First-principles data

HfZrTiSe6 in Cm, +2% uniaxial strain along [100], other dimensions held; HSE06+D3; calculated VBM–CBM gap: 0.78 eV
Mo<sub>3</sub>Rh in Pm-3n; HSE06 (remark: doubtful: it includes the strain energy of another functional's geometry); ΔE<sub>f</sub>: 0.05 eV per atom
ordered GaP<sub>0.6</sub>As<sub>0.4</sub> in C2, -3% isotropic strain within the (010) plane; rSCAN; calculated smallest valence-to-conduction band gap at the same k-point: 1.979 eV; vs expt.: GaP0.6As0.4 (alloy, F-43m): smallest direct gap = 2.16 eV (polycrystal, 1e+17 carriers per cm³, 300 K, electroreflectance)
C<sub>12</sub>H<sub>4</sub>I<sub>4</sub>O<sub>2</sub>S<sub>4</sub> in P-1, under 4.5 GPa; r2SCAN+D3(BJ); longest H–neighbour distance in the first coordination sphere: 1.076 Å; relative volume variation: -16.31 %
LuGa<sub>2</sub>Al<sub>2</sub> in I4/mmm; AM05; DOS within ~0.2 eV of E<sub>F</sub>: 0.393 states/eV per atom
Kr in P6<sub>3</sub>/mmc, under 8 GPa; HSE06+D3; crystal density: 4.793 g/cc; average nearest-neighbor distance ⟨d<sub>NN</sub>⟩: 3.450 Å; shortest Kr nearest-neighbor distance: 3.450 Å; vs expt.: Kr (solid, Fm-3m) at ambient pressure: density = 3.09 g/cm³ (solidified gas)
CaFe3O4 in Pm-3m, spins parallel; PBEsol+SOC; DOS within ~0.2 eV of E<sub>F</sub>: 0.705 states/eV per atom; largest on-site spin moment: 3.585 μB; largest absolute orbital contribution to an atom's magnetic moment: 0.085 μB
θ-Al<sub>2</sub>Cu; HSE06 (remark: doubtful: it includes the strain energy of another functional's geometry); ΔE<sub>f</sub>: -0.15 eV per atom; vs expt.: formation enthalpy = -9.75 kcal/mol (298 K)
Ba<sub>2</sub>Ag<sub>4</sub>InSi<sub>3</sub> in P-4m2; MS-B86bl; ΔE<sub>f</sub>: -0.19 eV per atom
CoIn<sub>2</sub>Si<sub>2</sub> in C2/m, cell parameters taken from CoAl<sub>2</sub>Si<sub>2</sub>; r2SCAN; calculated VBM–CBM gap: 0.00 eV
V<sub>5</sub>Ru<sub>4</sub>Co in P4/mmm, -1.5% isotropic strain within the (001) plane; PBEsol; net magnetic moment μ: 0.19 μB/atom
Cs2ZnI4 in P21/m, on the lattice of Cs2CdI4; PET-MAD-S 1.6+D3(BJ) (machine-learned potential); G<sub>Hill</sub>: 4.36 GPa; VRH Young's modulus: 10.86 GPa; Poisson's ratio (Voigt–Reuss–Hill average): 0.246; polycrystalline longitudinal sound velocity: 1.757 km/s; transverse elastic wave velocity in the polycrystal: 1.020 km/s; Debye temperature Θ<sub>D</sub> from the average sound velocity: 93.04 K
Ag<sub>2</sub>CoAl<sub>3</sub> in P3m1; PBEsol+SOC (remark: doubtful); DOS within ~0.2 eV of E<sub>F</sub>: 0.545 states/eV per atom
Co2PtSiO4 in Fmm2; optB88-vdW (remark: doubtful: it includes the strain energy of another functional's geometry); ΔE<sub>f</sub>: -1.21 eV per atom
ordered SrCaSi<sub>0.5</sub>Ge<sub>0.5</sub> in Imma; WC; electron effective mass: 0.32 m₀
Fe7Ni in Cmmm, +3.6% biaxial strain in the (001) plane; EAM (force field); average volume per atom: 12.1 A^3/atom
MoAl<sub>5</sub> in R32; PBEsol; lowest q = 0 optical phonon frequency ν<sub>opt</sub> (minus sign if imaginary): 168.3 1/cm
ordered Mg<sub>0.5</sub>Zn<sub>0.5</sub>Sc<sub>2</sub>Se<sub>4</sub> in F-43m, +1% isotropic strain within the (001) plane; PBEsol; E<sub>strain</sub>: 0.900 meV/atom; ⟨σ<sub>∥</sub>⟩ (tension positive): 0.625 GPa
TaTi<sub>2</sub>S<sub>2</sub>Se<sub>4</sub> in Cm, cell parameters taken from TaSn<sub>2</sub>S<sub>2</sub>Se<sub>4</sub>; HSE06+D3(BJ); calculated VBM–CBM gap: 0.00 eV
Sc<sub>5</sub>BiSe<sub>4</sub> in Immm, +1% isotropic strain within the (001) plane; r2SCAN; longest Bi–neighbour distance in the first coordination sphere: 2.943 Å; relative change in the (001) interplanar spacing: -0.766 %
zincblende MgTe, -4.5% [111] uniaxial strain; r2SCAN; average volume per atom: 33.0 A^3/atom; vs expt.: unstrained MgTe (P63mc): volume = 32.42 Å³/atom (diffraction)
Ti<sub>2</sub>VSSe<sub>5</sub> in P3m1; LDA; DOS within ~0.2 eV of E<sub>F</sub>: 0.405 states/eV per atom; spin polarisation in the vicinity of the Fermi level: 32.04 %; largest on-site spin moment: 1.065 μB
Ti5S2Se4Te4 in P3m1; rev-vdW-DF2; calculated VBM–CBM gap: 0.00 eV
SrCuSeF in P4/nmm, +1.5% biaxial strain in the (001) plane, other dimensions held; MS2; optical transition energy (median): 5.613 eV
HfOI<sub>2</sub> in R3m, under 0.5 GPa; HSE06+D3; average volume per atom: 23.5 A^3/atom
LiMnBi in P4/nmm; PBEsol+DMFT; maximum long-time d-shell magnetic moment in the paramagnetic phase: 4.694 μB; largest instantaneous d-shell magnetic moment: 4.728 μB
BaCaRuAlO6 in F-43m; SCAN (remark: not the ground state; doubtful: it includes the strain energy of another functional's geometry); ΔE<sub>f</sub>: -2.61 eV per atom
CH4N2O in P21212; HSE06+D3(BJ); calculated smallest valence-to-conduction band gap at the same k-point: 6.948 eV; orientationally averaged effective hole mass (harmonic average): 2.836 m₀
MnNi<sub>10</sub> in C2/m, +1.2% [010] uniaxial strain; PBEsol; cell parameter a: 12.50 Å; unit-cell edge length b: 3.521 Å; c: 5.477 Å; crystal density: 9.166 g/cc; average nearest-neighbor distance ⟨d<sub>NN</sub>⟩: 2.436 Å; minimum first-shell coordination distance d<sub>min</sub> of Mn: 2.451 Å
NbPt<sub>2</sub> in Fd-3m; vdW-DF (remark: without LO-TO splitting); highest Γ-point phonon frequency: 272 1/cm
InSbSe<sub>2</sub> in C2/m; r2SCAN; ΔE<sub>f</sub>: -0.44 eV per atom
Hf<sub>6</sub>Zn<sub>4</sub>InPb in I4/mmm, +2% isotropic strain within the (001) plane; r2SCAN; average volume per atom: 19.5 A^3/atom